Calculated properties

[DFT (r2SCAN)] Al2NP (P3m1), (11-20) surface, 8.7 Å film: valence band maximum below the vacuum level = 5.3 eV
[DFT-LDA] α-quartz GeO₂ (P3₂21), (0001) facet, 5.8 Å film: valence band maximum below the vacuum level = 8.3 eV
[DFT (PBEsol)] Al₂GeSiO₇ (Cm), (0 1 0) facet, 7.8 Å film: valence band maximum below the vacuum level = 7.4 eV
[optB88-vdW] ZrO2 (Pca21), (100) surface, 5.3 Å film: valence band maximum below the vacuum level = 7.3 eV
[DFT (PBE)] HfSeTe, ultrathin sheet, under +2% of biaxial strain in its plane (remark: doubtful): valence band maximum below the vacuum level = 4.7 eV
[DFT (PBEsol)] Ga₂NP (R3m), (112̄0) facet, 5.3 Å film: valence band maximum below the vacuum level = 5.2 eV
[DFT (PBEsol)] rock-salt LiCl, (1 1 0) facet, 7.2 Å film: valence band maximum below the vacuum level = 6.8 eV
[PBEsol+D3(BJ)] HP3-SiS₂, (1 1 0) facet, 10.0 Å film: valence band maximum below the vacuum level = 6.8 eV
[PBE+D3] CsICl₂ (R3̄m), (112̄0) facet, 9.0 Å film: valence band maximum below the vacuum level = 5.6 eV
[DFT (PBEsol)] CuTaO₃ (R3̄c), (112̄0) facet, 10.3 Å film: valence band maximum below the vacuum level = 5.8 eV
[HSE06@PBE] LiBeAs, (100)-oriented film, about 9 Å thick (on the ordered crystal's own axes): valence band maximum below the vacuum level = 4.6 eV
[hybrid DFT (HSE06)] TiO₂, (001)-oriented film, about 9 Å thick: valence band maximum below the vacuum level = 7.6 eV
[PBE+D3(BJ)] In₃Se₂S (Cm), ultrathin sheet, 2 layers: valence band maximum below the vacuum level = 5.8 eV
[PBE+D3] Si₂GeN₄ (P2₁/m), (0 1 0) facet, 4.5 Å film: valence band maximum below the vacuum level = 5.9 eV
[AM05] HfTiS₂Se₂, ultrathin sheet: valence band maximum below the vacuum level = 5.5 eV
[hybrid DFT (HSE06)] Ta₂AsP, (112̄0)-oriented film, about 10 Å thick, with Bi for the outermost As (remark: doubtful: the step to a band edge, which was taken from another method's bands, may not hold here): valence band maximum below the vacuum level = 4.2 eV
[DFT (r2SCAN)] OII-HfO₂, (0 0 1) facet, 6.5 Å film: valence band maximum below the vacuum level = 7.1 eV
[RPBE] SnZrS4, sheet: valence band maximum below the vacuum level = 6.5 eV
[DFT (PBEsol)] GeSiO₄ (C222₁), (1 1 0) facet, 15.0 Å film: valence band maximum below the vacuum level = 8.3 eV
[hybrid DFT (HSE06)] AlCl₃ (C2/m), ultrathin sheet, 1 layer: valence band maximum below the vacuum level = 8.9 eV
[DFT (PBE)] MoO₃, Ta substitutional on Mo in a sheet, 25% Ta (remark: doubtful): valence band maximum below the vacuum level = 8.3 eV
[PBE+D3(BJ)] ε-GaSe, ultrathin sheet, 4 layers: valence band maximum below the vacuum level = 5.2 eV; vs experiment: GaSe (P-6m2): ionisation energy = 5.4 eV (ultraviolet photoemission in ultrahigh vacuum)
[hybrid DFT (HSE06)] GeSb₂Se₄ (R3m), ultrathin sheet, 1 layer (remark: doubtful): valence band maximum below the vacuum level = 5.0 eV
[DFT (PBEsol)] Cd₂STe (R3m), (112̄0) facet, 6.7 Å film: valence band maximum below the vacuum level = 5.6 eV